crystal & symmetry & lab value & method & incompressibility [GPa] \\
\hline
Sc5ZrZn6 & Cmmm & - & DFT (r2SCAN) & 86 \\
MoP$_2$ & No. 12 & MoP2 (Cmc21): bulk modulus = 238 GPa (equation-of-state fit to compression data) & DFT (r2SCAN) & 186 \\
Sn$_2$AlInBa$_3$ & No. 44 & - & DFT (r2SCAN) & 33 \\
CuCaP & No. 194 & - & DFT (r2SCAN) & 81 \\